DFT results

Sc2BaTe4 (space group No. 62) | DFT-HSE06 | calculated electronic band gap: 1.04 eV
Ba2Hg (space group I4/mmm) | optB86b-vdW | V/N: 43.1 Å³/atom [lab value: volume = 44.66 Å³/atom (diffraction)]
BaTe2 (space group No. 140) | DFT-r2SCAN | magnetic moment: 0.00 μ_B/atom
CaAl2Ge2O8 (space group P-3) | DFT-r2SCAN | V/N: 13.7 Å³/atom
CsTaP2O8 (space group No. 12) | r²SCAN+rVV10 | formation enthalpy: -2.71 eV/atom
Pt4Si (space group No. 57) | DFT-r2SCAN | magnetic moment: 0.00 μ_B/atom
V2Sc2O7 (space group No. 227) | r²SCAN+U | maximum local magnetic moment: 0.82 μ_B | magnetic polarization J: 0.20 T | ferromagnetic stabilization energy relative to the lowest competing magnetic order: 5 meV per magnetic atom
chalcopyrite-type LiPN2 | AMSET (on r²SCAN's bands) | electron mobility (μ_e) of the cell's absorber: 320.8 cm2/V·s | hole mobility (μ_h) of the cell's absorber: 63.4 cm2/V·s
B2 ZrRu (space group Pm-3m) | DFT-r2SCAN | G: 89 GPa | E: 231 GPa
Co8Cu (space group I4/mmm) | DFT-r2SCAN | bulk elastic modulus: 204 GPa
V2O11Se2 (space group No. 15) | DFT-HSE06 | calculated electronic band gap: 3.80 eV
Bi3PaBa2 (space group No. 12) | DFT-r2SCAN | bulk elastic modulus: 38 GPa
ordered TiGe0.5Si0.5 (space group No. 11) | DFT-r2SCAN | magnetic moment: 0.00 μ_B/atom
(12-32) NaBS2 surface (space group No. 167) | r²SCAN+rVV10 | surface energy σ: 0.33 J/m^2
Ti8C4O3 (space group C2/m) | DFT-r2SCAN | ρ_calc: 5.03 g cm⁻³ | formation energy with respect to competing phases: 39 meV atom⁻¹ | cohesive energy E_c: 6.81 eV/atom | DOS(E_F): 0.42 per eV per atom
In2Te2S (space group Imm2) | r²SCAN+rVV10 | magnetic moment: 0.00 μ_B/atom
PN2H (space group No. 19) | DFT-r2SCAN | bulk elastic modulus: 67 GPa
(100) CoCaBaN2 surface (space group No. 12) | DFT-r2SCAN | surface energy σ: 0.62 J/m^2
Sc3AsS2 (space group No. 71) | DFT-r2SCAN | bulk elastic modulus: 100 GPa
β-AuSe | DFT-HSE06 | calculated electronic band gap: 0.00 eV [lab value: band gap = 0.6 eV (α, bulk)]
Sr2Ca(PO4)2 (space group R-3m) | DFT-r2SCAN | magnetic moment: 0.00 μ_B/atom
AuBe5-type ZrNi5 (space group F-43m), (331) surface | DFT-r2SCAN | surface energy σ: 2.50 J/m^2
CaSn(BO3)2 (space group R-3) | derived from the RPA on formation and cohesion (on r²SCAN's orbitals) | random-phase approximation (RPA) formation energy E_f normalized per O atom: -4.47 eV
HgMgGe2As4 (space group No. 82) | DFT-HSE06 | calculated min. direct gap: 0.71 eV
SnGaO3 (space group No. 162) | DFT-PBEsol | ρ_calc: 5.33 g cm⁻³
(201) Cu2Y3 surface (space group No. 127) | DFT-r2SCAN | vacuum work function: 3.28 eV
BaSrO2 (space group R-3m) | diffusion Monte Carlo on cohesion (with LDA's fixed nodes, against r²SCAN) | diffusion Monte Carlo correction to the cohesive energy: -0.06 eV/atom
Fe7Co (space group Im-3m), double counting: fixed, bands: pbesol, kelvin: 600 | PBEsol+DMFT at 600 K with a fixed double counting, paramagnetic | paramagnetic DMFT band gap: 0.0 eV | largest long-lived local moment along one axis in paramagnetic DMFT: 2.04 μ_B | maximum instantaneous local moment along a single axis (DMFT): 2.48 μ_B
NaMn3Se6 (space group P-3m1) | r²SCAN+rVV10 | maximum local magnetic moment: 3.64 μ_B | magnetic polarization J: 0.56 T | absolute spin polarisation at the Fermi level: 95 % | ferromagnetic stabilization energy relative to the lowest competing magnetic order: 6 meV per magnetic atom
Bi2SeS2 (space group No. 166) | rev-vdW-DF2 | ρ_calc: 6.85 g cm⁻³ | formation energy with respect to competing phases: 35 meV atom⁻¹
InCa3N (space group No. 221) | DFT-r2SCAN | ρ_calc: 3.46 g cm⁻³ | formation energy with respect to competing phases: 52 meV atom⁻¹ | cohesive energy E_c: 3.46 eV/atom | DOS(E_F): 0.59 per eV per atom
(112) BeFe2 surface (space group No. 140) | DFT-r2SCAN | vacuum work function: 4.34 eV